First-principles data

- Al₃GaTi₂Zr₃ (space group #193): r2SCAN (remark: the magnetic order is undecided) largest atomic moment 0.72 μB, magnetisation 0.15 T, size of the spin polarisation at Fermi level 18 %, lead of parallel spins over the best other order -2 meV per magnetic atom
- PtI₃ (platinum triiodide) (space group #15): r2SCAN+rVV10 volume 33 Å³ per atom
- Ta₂BCl₂ (space group #164): r2SCAN+rVV10 density 8.60 g/cm³, energy above competing phases 53 meV/atom, cohesive energy 6.32 eV/atom, states at Fermi level 0.17 per eV per atom
- TaCuAg₂Se₄ (space group #111): r2SCAN+rVV10 volume 26 Å³ per atom
- AgKSe (space group #129): r2SCAN formation energy -0.8 eV per atom
- K3Cu3P2 (space group R-3m): HSE06 computed band gap 2.1 eV
- AlBe₄PS₄ (space group #4): PBE net magnetic moment 0.0 μB per atom
- Rh₈Fe (space group #164): PBE density 11.70 g/cm³, energy above competing phases 24 meV/atom, cohesive energy 5.64 eV/atom, states at Fermi level 1.33 per eV per atom
- Mn₂Pt₃C₆N₆ (space group #148): PBEsol net magnetic moment 0.0 μB per atom
- IrBa₂Si₅ (space group #38): r2SCAN net magnetic moment 0.0 μB per atom
- IrTeI (space group #216): rev-vdW-DF2 volume 30 Å³ per atom
- Ir₄Os₃Th₃B₂ (space group #160): r2SCAN density 17.29 g/cm³, energy above competing phases 115 meV/atom, cohesive energy 7.52 eV/atom, states at Fermi level 0.81 per eV per atom
- CsLuCl4 (space group P2/c): r2SCAN+rVV10 density 3.62 g/cm³, energy above competing phases 67 meV/atom, cohesive energy 4.31 eV/atom
- MnRe₂B₃ (space group #63): PBE bulk modulus 316 GPa
- TiZnSr₃N₄ (space group #129): r2SCAN density 4.69 g/cm³, energy above competing phases 1 meV/atom, cohesive energy 4.53 eV/atom
- Mo₅Si₂P (space group #140): PBE net magnetic moment 0.0 μB per atom
- AgCs (space group #221): PBE volume 47 Å³ per atom
- PbZn₃Li₄ (space group #122): r2SCAN net magnetic moment 0.0 μB per atom
- BiSnCs₂As (space group #12): HSE06 computed band gap 1.2 eV
- MnO2 (space group Fd-3m): PBE+U largest atomic moment 2.87 μB, magnetisation 1.00 T, lead of parallel spins over the best other order 21 meV per magnetic atom [experimental value: MnO2 (rutile, P42/mnm): ordered moment 2.34 μB (for Mn, neutron scattering)]
- PtNa₂H₄ (space group #139): r2SCANh net magnetic moment 0.0 μB per atom
- MgBaSi (space group #62): r2SCAN net magnetic moment 0.0 μB per atom
- Li₄PO₄F (space group #2): r2SCAN net magnetic moment 0.0 μB per atom
- AgK₂ (space group #191): r2SCAN formation energy 0.2 eV per atom
- CuPd₂Ni (space group #129): r2SCAN volume 13 Å³ per atom
- CsMnF4 (space group P-62m): r2SCAN+U+rVV10 volume 17 Å³ per atom [experimental value: CsMnF4 (P4/nmm): volume 16.66 Å³/atom (diffraction)]
- KMo4O3N3 (space group P-4m2): PBE volume 12 Å³ per atom
- Na₃ScF₆ (sodium hexafluoroscandate) (space group #146): r2SCAN net magnetic moment 0.0 μB per atom
- NbReO6 (space group P21/m): r2SCAN density 5.35 g/cm³, energy above competing phases 0 meV/atom, cohesive energy 6.06 eV/atom
- Co₄Fe₅Si₃ (space group #164): r2SCAN computed band gap 0.0 eV
- Li₅SiN₃ (space group #12): PBE formation energy -0.8 eV per atom
- delafossite silver chromium dioxide (space group #166), start: r²SCAN: spin-polarised G₀W₀@r2SCAN margin from the conduction edge up to the lowest empty d level by G0W0 from r2SCAN 0.00 eV